Calculated properties

Br<sub>4</sub>Gd<sub>2</sub>O<sub>2</sub>Sn (space group P-3m1); r²SCAN; density 5.54 g/cm³; energy above competing phases 61 meV/atom; cohesive energy 4.81 eV/atom
BeH<sub>2</sub>O<sub>2</sub> (space group P2<sub>1</sub>2<sub>1</sub>2<sub>1</sub>), gap: G0W0, wavelength: 157, thickness: 500; r²SCAN+rVV10; theoretical Kane energy of the transition across the least direct gap 0.00 eV
Cs2ZrH4F2 (space group I4/mmm); the Bethe-Salpeter equation (on r²SCAN's bands); binding energy of the lowest singlet exciton by the Bethe-Salpeter equation 2.288 eV; height of the first bright exciton above the lowest singlet 0.000 meV; total oscillator strength of the first bright exciton 0.49 per nm³; best-polarised oscillator strength of the first bright exciton 0.7 per nm³; height of the lowest singlet exciton above the lowest triplet 361.5 meV
Na<sub>4</sub>O<sub>12</sub>Si<sub>5</sub> (space group Ima2); r²SCAN+rVV10; theoretical band gap 4.69 eV
BrFSn (space group P4/nmm); r²SCAN; electronic permittivity 5.68
Sr2AlSbO6 (space group P4/mmm); HSE; theoretical least direct gap 3.43 eV; density 5.87 g/cm³; energy above competing phases 57 meV/atom
CaIr<sub>2</sub>Si<sub>2</sub> (calcium iridium silicide) (space group I4/mmm); GGA-PBEsol; resistivity at 300 K 11.6 μΩ cm
CaMn<sub>2</sub>Bi<sub>2</sub> intermetallic (space group P2<sub>1</sub>/m); r²SCAN; mean electron mass 0.93 electron masses
CsPb<sub>2</sub>Ta<sub>3</sub>O<sub>10</sub> (cesium lead tantalum oxide) (space group P4/mmm); HSE; volume 15.2 Å³ per atom
AgGaSe<sub>4</sub>Si (space group I-4); r²SCAN+rVV10; theoretical band gap 2.04 eV [experiment: AgGaSe4Si (orthorhombic): band gap 2.63 eV]
CeKO<sub>6</sub>RbTe (space group F-43m); HSE; theoretical band gap 3.30 eV
UIrGa5 (space group P4/mmm); r²SCAN; largest atomic moment 2.21 μB; magnetisation 0.00 T; size of the spin polarisation at Fermi level 0.0 %; lead of parallel spins over the best other order -117 meV per magnetic atom
ErIS (space group Pmmn); r²SCAN+rVV10 (remark: 4f levels left out); theoretical band gap 2.92 eV
NbO2F (space group P4/mmm); r²SCAN (remark: without LO-TO splitting); top optical phonon 465 cm⁻¹
LiSnP (space group R3m); HSE; theoretical least direct gap 1.98 eV
CaGeLi<sub>2</sub>O<sub>4</sub> (space group Pmn2<sub>1</sub>); G0W0@r²SCAN (with r²SCAN's spin-orbit coupling added); theoretical least direct gap by G0W0 with spin-orbit coupling 7.22 eV; theoretical excess of the least direct gap over the band gap by G0W0 with spin-orbit coupling 0.02 eV
Zr4P3Te (space group P63/mmc); r²SCAN; bulk modulus 125 GPa; shear modulus 73 GPa; Young's modulus 183 GPa
YZn<sub>4</sub>Al<sub>4</sub>P<sub>8</sub> (yttrium zinc aluminum phosphide) (space group P3m1); r²SCAN; energy of formation -0.67 eV per atom
KHgSnF<sub>6</sub> (potassium mercury tin fluoride) (space group P-1); HSE; theoretical band gap 3.98 eV
delafossite AlCuO<sub>2</sub> (space group R-3m); r²SCAN; hole mass in the heaviest direction 5.60 mₑ; holes' distance to the next band at their edge 1.22 eV; electrons' least distance to the next band, among the states near their edge 4.42 eV; holes' least distance to the next band, among the states near their edge 0.97 eV; mean mass of the heavier carrier 2.39 mₑ; ratio of the heavier carrier's mean mass to the lighter one's 3.18 [experiment: hole mass 0.6 m_e (delafossite 3R, single crystal, in the basal plane, 300 K, ARPES)]
NbW intermetallic (space group Cmmm); r²SCAN; spin polarisation of the current, negative for the minority spin 0.0 %
Br<sub>3</sub>GeK (space group R-3); r²SCAN+rVV10; volume 35.6 Å³ per atom
Co2Pd2Be3Al (space group P4/mmm); r²SCAN; density 7.59 g/cm³; energy above competing phases 1 meV/atom; cohesive energy 4.57 eV/atom; states at Fermi level 0.15 per eV per atom
CaAuAl intermetallic (space group Pnma); r²SCAN, for the best-conducting or the mean polarisation (remark: above a zero of ε1 at 1.92 eV that is too damped to count); energy of the lowest plasmon for the best-conducting or the mean polarisation 12.63 eV
ScZr intermetallic (space group Fd-3m); r²SCAN+rVV10; energy of formation 0.09 eV per atom
LiPbAlS<sub>4</sub> (lithium lead aluminum sulfide) (space group I-4); r²SCAN; volume 24.2 Å³ per atom
InO<sub>5</sub>PTi (space group Pna2<sub>1</sub>); r²SCAN+rVV10 with independent particles and HSE06's gap; absorption coefficient at 589 nm 0.00 per μm
CuZn2GaTe4 (space group I-42m), temperature: 300; Boltzmann equation in r²SCAN; mean lattice thermal conductivity in r2SCAN at 300 K 12.2 W/(m K); lattice thermal conductivity in its worst direction at 300 K by the Boltzmann equation in r2SCAN 12.07 W/(m K); ratio of the best direction's lattice thermal conductivity to the worst's at 300 K by the Boltzmann equation in r2SCAN 1.01; mean width of the phonons, as a share of their frequency, at 300 K by the Boltzmann equation in r2SCAN 1.0 %; share of the lattice thermal conductivity that is tunnelling between modes at 300 K by the Boltzmann equation in r2SCAN 1 %
Li<sub>3</sub>CaCu<sub>2</sub> intermetallic (space group P6/mmm); GGA-PBEsol; density 3.00 g/cm³; states at Fermi level 0.41 per eV per atom
SeCl4 (space group I41/amd); r²SCAN; net moment 0.00 μB per atom
BeCN<sub>2</sub> (space group Fmm2); r²SCAN; volume 11.8 Å³ per atom
LiNiCuSi (lithium nickel copper silicide) (space group F-43m); r²SCAN; resistivity at 300 K of a square wire 8 nm wide in r2SCAN 15.2 μΩ cm